DFT results

formula  space group  theory  result  expt.
FH$_{4}$N-I  -  HSE06  calculated smallest direct band-gap energy E$_{g}$,dir 8.06 eV  -
Ga$_{2}$GeP$_{4}$Zn  I-42m, No. 121  HSE06  calculated smallest direct band-gap energy E$_{g}$,dir 2.17 eV; density 4.11 g/cm³; decomposition energy ΔE$_{d}$ (compound minus competing phases) 2 meV per atom  -
SbSn$_{2}$Te$_{2}$  Pmn2$_{1}$, No. 31  HSE06  calculated smallest direct band-gap energy E$_{g}$,dir 0.08 eV  -
(SF3)(BF4)  R3  HSE06  calculated smallest direct band-gap energy E$_{g}$,dir 7.59 eV  -
Ca$_{2}$I$_{5}$Tl  Cmcm, No. 63  HSE06  calculated smallest direct band-gap energy E$_{g}$,dir 4.54 eV; calculated band gap in the presence of spin-orbit coupling 3.75 eV; density 4.49 g/cm³; decomposition energy ΔE$_{d}$ (compound minus competing phases) 13 meV per atom  -
Cs2AgNbTe4  P-1  HSE06  calculated smallest direct band-gap energy E$_{g}$,dir 1.64 eV; calculated band gap in the presence of spin-orbit coupling 1.56 eV  -
CsO$_{2}$  Immm, No. 71  HSE06+D3  calculated smallest direct band-gap energy E$_{g}$,dir 2.48 eV; density 3.96 g/cm³  CsO2 (I4/mmm): density = 3.77 g/cm³ (292 K, pycnometry in toluene)
Br$_{2}$Cl$_{5}$Cs  P-1, No. 2  HSE06  calculated smallest direct band-gap energy E$_{g}$,dir 2.57 eV; calculated band gap in the presence of spin-orbit coupling 2.54 eV  -
AsAuSi  R-3, No. 148  HSE06+D3  calculated smallest direct band-gap energy E$_{g}$,dir 1.27 eV; density 7.87 g/cm³; decomposition energy ΔE$_{d}$ (compound minus competing phases) 250 meV per atom  -
AlBGeO$_{6}$Sr  P-3, No. 147  PBE0  calculated smallest direct band-gap energy E$_{g}$,dir 6.49 eV; density 4.27 g/cm³; decomposition energy ΔE$_{d}$ (compound minus competing phases) 37 meV per atom  -
O$_{4}$SbV  P2$_{1}$/m, No. 11  HSE06  calculated smallest direct band-gap energy E$_{g}$,dir 3.40 eV; calculated band gap in the presence of spin-orbit coupling 3.11 eV  -
CdCu$_{2}$GeSe$_{3}$Te  Cm, No. 8  HSE06  calculated smallest direct band-gap energy E$_{g}$,dir 0.79 eV; calculated band gap in the presence of spin-orbit coupling 0.67 eV  -
Ga$_{4}$Te$_{11}$Zn$_{9}$  Pmm2, No. 25  HSE06  calculated smallest direct band-gap energy E$_{g}$,dir 0.91 eV; calculated band gap in the presence of spin-orbit coupling 0.90 eV  -
Bi$_{2}$Pb$_{3}$Te$_{6}$  C2/m, No. 12  r²SCANh  calculated smallest direct band-gap energy E$_{g}$,dir 1.11 eV; density 7.51 g/cm³; decomposition energy ΔE$_{d}$ (compound minus competing phases) 39 meV per atom  -
FeSnW  F-43m, No. 216  r2SCAN  calculated smallest direct band-gap energy E$_{g}$,dir 1.16 eV  -
BiNbO$_{6}$Rb$_{2}$  Fm-3m, No. 225  HSE06  calculated smallest direct band-gap energy E$_{g}$,dir 1.79 eV; density 6.85 g/cm³; decomposition energy ΔE$_{d}$ (compound minus competing phases) 101 meV per atom  -
SeTe$_{3}$Zn$_{4}$  P-43m, No. 215  HSE06  calculated smallest direct band-gap energy E$_{g}$,dir 2.08 eV  -
AsInMgSe  R3m, No. 160  HSE06  calculated smallest direct band-gap energy E$_{g}$,dir 1.29 eV; density 4.39 g/cm³  -
alumotantite (AlO$_{4}$Ta)  -  HSE06  calculated smallest direct band-gap energy E$_{g}$,dir 5.03 eV  -
BiLaO$_{10}$Tc$_{2}$  Pc, No. 7  r²SCANh  calculated smallest direct band-gap energy E$_{g}$,dir 3.14 eV; calculated band gap in the presence of spin-orbit coupling 3.10 eV; density 5.20 g/cm³; decomposition energy ΔE$_{d}$ (compound minus competing phases) 8 meV per atom  -
K$_{2}$S$_{3}$Th  C2/m, No. 12  HSE06  calculated smallest direct band-gap energy E$_{g}$,dir 3.96 eV  -
ferroelectric perovskite CdO$_{3}$Ti  Pna2$_{1}$, No. 33  r²SCANh  calculated smallest direct band-gap energy E$_{g}$,dir 3.73 eV; calculated band gap in the presence of spin-orbit coupling 3.73 eV; density 6.33 g/cm³; decomposition energy ΔE$_{d}$ (compound minus competing phases) 27 meV per atom  CdO3Ti (orthorhombic, Pnma): density = 6.5 g/cm³ (298 K); CdO3Ti (phase not stated): band gap = 2.8 eV; CdO3Ti (Pnma): band gap = 2.8 eV (powder, diffuse reflectance)
BiHSrZn  P3m1, No. 156  HSE06  calculated smallest direct band-gap energy E$_{g}$,dir 1.07 eV; density 6.66 g/cm³; decomposition energy ΔE$_{d}$ (compound minus competing phases) -61 meV per atom  -
HNaTe  P2$_{1}$/m, No. 11  HSE06  calculated smallest direct band-gap energy E$_{g}$,dir 2.95 eV  -